First-principles data

Formula & Space group & Functional & Result & experiment \\
\hline
LiOH & Ama2 & DFT-HSE06 & calculated minimum direct band gap 6.56 eV; crystal density 1.71 g/cm³; energy relative to the most stable decomposition products 11 meV per atom & LiOH (P4/nmm): density = 1.46 g/cm³ (293 K) \\
tetragonal Zn$_{2}$SiS$_{4}$ & I-4 & r2SCANh & calculated minimum direct band gap 4.02 eV; crystal density 3.40 g/cm³; energy relative to the most stable decomposition products 27 meV per atom & - \\
orthorhombic Cs$_{2}$HfTe$_{2}$Se & C222$_{1}$ & DFT-HSE06 & calculated minimum direct band gap 2.03 eV & - \\
monoclinic mercury(I) tungstate (Hg$_{2}$WO$_{4}$) & C2/c & DFT-HSE06 & calculated minimum direct band gap 2.78 eV & - \\
triclinic FeTeBr$_{7}$ & P1 & r2SCAN+rVV10 & calculated minimum direct band gap 1.77 eV & - \\
rhombohedral LuScN$_{2}$ & R-3m & DFT-r2SCAN & calculated minimum direct band gap 1.01 eV & - \\
rhombohedral Sb$_{2}$Se$_{2}$S & R-3m & DFT-HSE06 & calculated minimum direct band gap 0.31 eV & Sb2Se2S (alloy, Pnma): band gap = 1.25 eV (nanostructure, optical absorption) \\
orthorhombic Th(PO$_{4}$)I & Pca2$_{1}$ & r2SCAN+rVV10 & calculated minimum direct band gap 2.82 eV & - \\
tetragonal Pb$_{2}$Bi$_{2}$O$_{4}$Te & I4/mmm & DFT-HSE06 & calculated minimum direct band gap 1.78 eV; crystal density 8.97 g/cm³ & - \\
Na2NiC2 & P-3m1 & DFT-HSE06 & calculated minimum direct band gap 0.51 eV & - \\
antiperovskite Sr$_{3}$SbN & - & DFT-HSE06 & calculated minimum direct band gap 0.97 eV & band gap = 1.15 eV (powder, diffuse reflectance) \\
trigonal Zn$_{3}$In$_{2}$S$_{6}$ & P3m1 & DFT-HSE06 & calculated minimum direct band gap 1.14 eV & band gap = 2.8 eV (optical absorption) \\
monoclinic B$_{12}$O$_{17}$Cl$_{2}$ & C2 & r2SCAN+rVV10 & calculated minimum direct band gap 5.65 eV & - \\
rhombohedral BaPdH$_{6}$ & R-3m & DFT-HSE06 & calculated minimum direct band gap 2.98 eV & - \\
tetragonal K$_{2}$NaMnH$_{5}$ & I4/mcm & DFT-r2SCAN & calculated minimum direct band gap 2.66 eV & - \\
cubic Rb$_{3}$ZnCl$_{5}$ & Fm-3m & DFT-HSE06 & calculated minimum direct band gap 5.36 eV & - \\